DFT results

| crystal | symmetry | case | experiment | theory | result |
|---|---|---|---|---|---|
| tetragonal perovskite BaTiO3 | - | - | volume = 12.85 Å³/atom (diffraction) | r²SCANh | average volume per atom 12.9 Å3/atom |
| Rb7NaBaCu | P-3m1, No. 164 | - | - | r2SCAN | net magnetic moment μ 0.00 μB per atom |
| RaMgPt2 | I4/mcm, No. 140 | - | - | r2SCAN | ρ 10.73 g/cm^3; energy relative to the most stable decomposition products 478 meV per atom; cohesion energy 3.99 eV/atom; D(EF) 0.07 per eV per atom |
| Mn2SnSeS3 | Amm2, No. 38 | - | - | HSE06 | average volume per atom 21.1 Å3/atom |
| Cs3Zn4Sb5O18 | P321, No. 150 | - | - | HSE06 | calculated bandgap energy 3.72 eV |
| RbSmO2 | R-3m, No. 166 | - | - | PBE | enthalpy of formation -2.58 eV/atom |
| CaYFe3O8 | P1, No. 1 | - | - | r2SCAN | enthalpy of formation -2.25 eV/atom |
| TlBiO2 | Pmma, No. 51 | - | - | r²SCAN+rVV10 | net magnetic moment μ 0.00 μB per atom |
| Pb2Fe2O5 | I4/mmm, No. 139 | - | Pb2Fe2O5 (tetragonal): density = 8180 kg/m³, or 8.18 g/cm³ | r²SCAN+U | ρ 6.50 g/cm^3; energy relative to the most stable decomposition products 79 meV per atom |
| Sc2IrAl | Fm-3m, No. 225 | - | - | PBE | average volume per atom 17.9 Å3/atom |
| MgNiN | P4/mmm, No. 123 | - | - | r2SCAN | rigidity modulus 78 GPa; modulus of elasticity 197 GPa |
| rhombohedral Sb2Te3 | - | - | density = 6.5 g/cm³ (rhombohedral), cohesive energy = 2.53 eV per atom (heats of formation) | r²SCAN+rVV10 | ρ 6.33 g/cm^3; cohesion energy 2.75 eV/atom |
| Na2CaCd3 | P6_3/mmc, No. 194 | - | - | PBE | net magnetic moment μ 0.00 μB per atom |
| Cr2RhO4 | Fd-3m | double counting: following, kelvin: 600 | - | PBEsol+DMFT at 600 K | relative spectral weight of the magnetic ions at the poorer edge of that gap 37 % |
| Ag3F8 | P-1, No. 2 | element: Ag | - | PBEsol+U+V (U and V by linear response) | maximum local magnetic moment (PBEsol+U+V) 0.57 Bohr magnetons |
| Ba3Ca3TlBi2 | P-62m, No. 189 | element: F | - | r²SCAN+rVV10 | absolute value of the volume change per inserted fluorine atom 3.4 Å³ |
| Ag2MoO4 | Fd-3m, No. 227 | - | volume = 14.45 Å³/atom (298 K, diffraction) | PBE | average volume per atom 15.0 Å3/atom |
| NaFe2O3 | Cm, No. 8 | - | - | r²SCAN+U | net magnetic moment μ 0.00 μB per atom |
| Cu2HfTe3 | C2/m | - | - | PBE | net magnetic moment μ 0.00 μB per atom |
| IrGe3BAs4 | P1, No. 1 | - | - | r2SCAN | net magnetic moment μ 0.00 μB per atom |
| CsLiHg2Br6 | P-1 | - | - | r²SCAN+rVV10 | net magnetic moment μ 0.00 μB per atom |
| AgAuBr4 | C2/c, No. 15 | - | - | r²SCAN+rVV10 | enthalpy of formation -0.25 eV/atom |
| Li2ZnO2 | Cm, No. 8 | - | - | HSE06 | calculated bandgap energy 3.81 eV |
| ScMoF6 | Fm-3m, No. 225 | - | - | r²SCAN+U | average volume per atom 16.9 Å3/atom |